First-principles data

r2SCAN+rVV10 run on tetragonal BiBrO₂Sn in I4mm finished: density = 7.36 g/cm³, energy above competing phases = 49 meV/atom, cohesive energy = 3.98 eV/atom
PBE run on monoclinic AgAsS₂ in C2/c finished: density = 4.87 g/cm³, cohesive energy = 2.99 eV/atom [measured: AgAsS2 (smithite, C2/c): density = 4.93 g/cm³ (calculated from X-ray cell)]
r2SCAN run on orthorhombic CALYO in Cmcm finished: density = 4.67 g/cm³, cohesive energy = 6.51 eV/atom
r2SCAN+U run on tetragonal O₆Sr₂TaV in P4/mbm finished: volume = 12 Å³ per atom
a learned potential, harmonic, on a structure that the potential relaxed and DFT didn't run on Ba3In2P4 in Pnnm finished: lowest optical phonon at Γ (negative if imaginary) by a learned potential = 37 cm⁻¹, highest phonon at Γ without the LO shift by a learned potential = 321 cm⁻¹, lowest phonon among the waves that double the cell (negative if imaginary) by a learned potential = 22 cm⁻¹, most imaginary phonon (negative, or 0 if there is none) by a learned potential = 0 cm⁻¹, top of the phonon spectrum by a learned potential = 326 cm⁻¹, mean phonon frequency by a learned potential = 159 cm⁻¹
r2SCAN+rVV10 run on tetragonal As₂Mn₂TeZn₂ in I4̄m2 finished: largest atomic moment = 3.97 μB, magnetisation = 0.00 T, lead of parallel spins over the best other order = -436 meV per magnetic atom
r2SCAN run on hexagonal B₅BeGdW₂ in P6₃/mmc finished: formation energy = -0.4 eV per atom
r2SCAN run on CsTl4BrCl4 in P-3m1 finished: formation energy = -1.3 eV per atom
HSE06 run on orthorhombic MnO₄Ra₂ in Fmm2 finished: narrowing of the HSE06 gap on aligning the spins = 0.28 eV, HSE06 gap with parallel spins = 1.43 eV
r2SCAN run on rhombohedral As₃Ni₂Sn₃ in R3̄ finished: net magnetic moment = 0.0 μB per atom
r2SCAN run on tetragonal Na₂O₄SrTi in I4̄2m finished: volume = 14 Å³ per atom
r2SCAN run on trigonal AlLiP₂S₆ in P312 finished: formation energy = -0.7 eV per atom
PBE run on AgNbS2 in P63/mmc finished: volume = 19 Å³ per atom
r2SCAN run on rhombohedral Cl₃LiV in R3c finished: largest atomic moment = 2.49 μB, magnetisation = 0.36 T, lead of parallel spins over the best other order = 2 meV per magnetic atom
r2SCAN run on hexagonal KNaTe in P6₃/mmc finished: formation energy = -1.2 eV per atom
r2SCAN run on cubic cadmium disulfate in Pa3̄, spin-unpolarized finished: calculated least direct gap = 4.66 eV
HSEsol run on rhombohedral PbS₂Sn in R3̄m finished: formation energy = -0.5 eV per atom
r2SCAN run on Ba2La2Cu4O9 in P4mm finished: volume = 14 Å³ per atom
r2SCAN run on rhombohedral Ac₂CoNiO₆ in R3̄ finished: density = 9.33 g/cm³, energy above competing phases = -15 meV/atom, cohesive energy = 5.87 eV/atom
GW (G0W0 from r2SCAN) run on cubic AlAuHf in F4̄3m, start: r²SCAN finished: calculated band gap = 0.9 eV
AFQMC on the volume (with the RPA's size correction and r2SCAN's curve) run on c-boron nitride finished: volume by AFQMC = 5.86 Å³ per atom, bulk modulus by AFQMC = 387 GPa [measured: volume = 5.91 Å³/atom (diffraction), bulk modulus = 369 GPa (cubic)]
r2SCAN run on NaFeF4 in P21/c finished: volume = 13 Å³ per atom
r2SCAN+rVV10 run on tetragonal BaCl₈Fe₂ in I4̄ finished: energy to give off Cl2 = 2.33 eV per molecule, mass that the first step gives off as Cl2 = 13.3 %
r2SCAN run on hexagonal LaNi₃Rh₂ in P6/mmm finished: net magnetic moment = 0.5 μB per atom
r2SCAN run on orthorhombic KNiO₂ in Cmcm (remark: the magnetic order is undecided) finished: net magnetic moment = 0.2 μB per atom
r2SCAN+rVV10 run on monoclinic rubidium metaphosphate in P2₁/c finished: formation energy = -2.5 eV per atom [measured: formation enthalpy = -1237 kJ/mol (298.15 K, National Bureau of Standards evaluation of decomposition pressures)]
r2SCAN run on orthorhombic LiNdO₂ in Pmmn finished: volume = 12 Å³ per atom
r2SCAN+rVV10 run on monoclinic Br₂N₂Se₂Zr₃ in C2/m finished: net magnetic moment = 0.0 μB per atom
PBE run on half-Heusler AuPbY finished: formation energy = -0.7 eV per atom
r2SCAN run on hexagonal CuNSr in P6̄m2 finished: density = 6.04 g/cm³, energy above competing phases = 403 meV/atom, cohesive energy = 3.64 eV/atom, states at Fermi level = 0.04 per eV per atom
r2SCAN run on Ba2BiSbO6 in R-3 finished: volume = 16 Å³ per atom [measured: volume = 15.66 Å³/atom (diffraction)]
r2SCAN+U run on monoclinic BaMnO₆Si₂ in P2₁ finished: net magnetic moment = 0.0 μB per atom